DFT results

compound & space group & case & theory & remark & volume [Å³/atom] & experimental value \\
\hline
Sn₂Ge₃Si₇ & Cm, #8 & - & DFT-LDA & - & 21.9 & - \\
CuScW₂O₈ & C2/c, #15 & - & DFT (PBEsol) & - & 11.2 & - \\
CoPdAgIn & F-43m, #216 & at p = 4 GPa & PET-OMat-S (machine-learned potential) & - & 15.9 & - \\
Au₂CuInSb & P3m1, #156 & - & r2SCAN meta-GGA & - & 20.4 & - \\
ordered Hf₀.₇₅Zr₀.₂₅O₂ & P-4m2, #115 & at p = 12 GPa & PET-OMat-S (machine-learned potential) & - & 10.7 & - \\
hcp Fe & - & (10-10)-plane biaxial strain: +0.75% & DFT (PBE) & doubtful & 10.3 & unstrained Fe (Im-3m): volume 11.78 Å³/atom (298 K, diffraction) \\
HfZrSi₂O₈ & Immm, #71 & - & r2SCAN meta-GGA & - & 10.2 & - \\
Na₂SiO₃ & Cmc2₁, #36 & - & r2SCAN meta-GGA & - & 12.7 & volume 12.58 Å³/atom (diffraction) \\
ordered Hf₀.₅Ti₀.₅Si & P2₁/m, #11 & uniaxial strain ε = +2% along [010] & PET-OMat-S (machine-learned potential) & - & 16.3 & - \\
CdMnSe₂ & Pm, #6 & - & r2SCAN meta-GGA & - & 27.0 & - \\
h-BN & P63/mmc & +3% uniaxial strain along [11-20] & GFN1-xTB (tight binding) & - & 9.4 & unstrained BN (P63/mmc): volume 9.04 Å³/atom (diffraction) \\
Co₆Pd & C2/m, #12 & (001)-plane biaxial strain: +1.2% & MEAM (force field) & - & 11.9 & - \\
ordered Sc₀.₇₅In₀.₂₅N & Pm-3m, #221 & - & WC & - & 11.7 & - \\
Si₄C₃Ge & Cm, #8 & uniaxial strain ε = -4.5% along [100] & DFT (PBEsol) & - & 12.3 & - \\
MgSnN₂ & R3m, #160 & - & DFT-LDA & - & 14.0 & - \\
NbFeP & F-43m, #216 & - & BLYP & - & 15.0 & - \\
HgZnSTe & R3m & at 2 GPa & DFT-LDA & - & 25.1 & - \\
BaVO2S & P4/mmm & - & DFT (PBEsol) & - & 15.0 & - \\
Fe₃CoB₄ & Imm2, #44 & - & DFT (PBEsol) & - & 7.8 & - \\
Y4IrCuZn2 & R-3m & - & r2SCAN meta-GGA & - & 21.3 & - \\
Pb₄C₃Ge & Cm, #8 & - & optB88-vdW & - & 21.6 & - \\
ScHf₂TaO₈ & I-4, #82 & (001)-plane biaxial strain: +1% & DFT (PBEsol) & - & 10.9 & - \\
Hf5B4N & R-3m & - & r2SCAN meta-GGA & - & 13.4 & - \\
KNaVO₃ & C2/c, #15 & - & PBE+U & - & 14.6 & - \\